Calculated properties

Within PBEsol, a neutral Sn-on-Pt antisite defect (12-fold site) in SnAlPt5 in P4/mmm (28-atom cell, from the pure elements) is found to have an E_form of 0.01 eV. Within PET-OMAD-S (machine-learned potential), a neutral B interstitial in TaNbMo2C2 in P3m1 (24-atom cell, from the pure elements) is found to have an E_form of -0.07 eV. Within r2SCAN, Mg3Hg2Se3Te2 in Cm is found to have a formation energy from the elements of -0.85 eV/atom. A neutral C-site vacancy in Y5C in R-3m (24-atom cell) was studied in r2SCAN, where its average nearest-neighbor outward relaxation at the defect site equals 0.097 angstrom and its displacement d_max of the most displaced host atom equals 0.104 angstrom. The (100) surface of V2IrTe6 in C2/m (9.6 Å film) was studied in r2SCAN, where its WF equals 5.16 eV. Within r2SCAN, a neutral Te-site vacancy (next to 1 Ag and 3 Ni) in Ni5AgTe8 in I-4m2 (28-atom cell) is found to have a N(E) within ~0.4 eV of E_F of 0.578 states/eV per atom. GaAg3Pd4 in I4/mmm was studied in PBEsol, where its N(E) within ~0.2 eV of E_F equals 0.241 states/eV per atom, its modulus of rigidity (Hill average) equals 44.03 GPa, its Young's modulus (Voigt–Reuss–Hill average) equals 121.0 GPa, its elastic constant C11 equals 216.5 GPa, its elastic constant C12 equals 106.3 GPa and its elastic constant C13 equals 153.0 GPa. Within PBEsol, Zn6CuRuCa2 in C2/m is found to have a N(E) within ~0.4 eV of E_F of 0.455 states/eV per atom. Within LDA, a (110) slab of zinc molybdenum oxide (ZnMoO4) in P2/c (7.2 Å film) is found to have a valence band maximum below the vacuum level of 8.23 eV. A (100) slab of TlCs2Sb in Imm2 (9.2 Å film) was studied in HISS+SOC, where its electron affinity equals 1.05 eV. Sn4Au3CuSr2 in P1 was studied in PBEsol, where its mean atomic volume equals 24.0 Å^3/atom. Within HSE06, NaCuZrS3 in Cmcm is found to have a length of lattice vector a of 3.706 angstrom, a cell parameter along the b axis of 13.06 angstrom and a c of 9.774 angstrom. Experiment gives it a = 3.688, b = 12.838, c = 9.726 Å (single crystal, single-crystal X-ray diffraction, on the paper's own axes).